First-principles data

Measurements on PbS (Fm-3m) find a volume of 26.06 Å³/atom (250 K, diffraction).
Q: What does DFT (PBEsol) give for lead sulfide (P6₃/mmc, hexagonal)?
A: The atomic volume is 26.1 Å³/atom.

Task: estimate the HSE03 result for a 2D sheet of tin selenide (-1% biaxial strain in its plane) (remark: doubtful: the k-points may have missed a band edge, or a crossing of bands).
Answer: electron affinity (EA) 3.19 eV

Q: What does DFT-LDA give for MoLiP₂O₈ (P2₁/c, monoclinic) (-3% uniaxial strain along [100])?
A: The net magnetic moment μ is 0.08 μB/atom.

Task: estimate the LAK result for MoP (P63/mmc).
Answer: electronic density of states near the Fermi level (within about 0.2 eV) 0.421 states/eV per atom and mean Fermi speed 5.991 10⁵ m/s

Task: estimate the DFT-LDA result for Cd2SeTe (P-4m2).
Answer: B0 54 GPa

Task: estimate the DFT (PBE) result for a 2D sheet of Sn₂CO₂ (+1.5% biaxial strain in its plane).
Answer: ionization potential (IP) 7.08 eV

Q: What does DFT (PBE) give for rock-salt titanium monoxide?
A: The electronic density of states near the Fermi level (within about 0.2 eV) is 0.649 states/eV per atom and the mean Fermi speed is 5.555 10⁵ m/s.

Task: estimate the GLLB-SC result for the bismuth indium gallium selenide BiIn₂GaSe₆ (R3, rhombohedral) (+5.4% shear strain between [11-20] and [0001]) (remark: doubtful).
Answer: harmonic mean of the directional hole effective masses 0.630 mₑ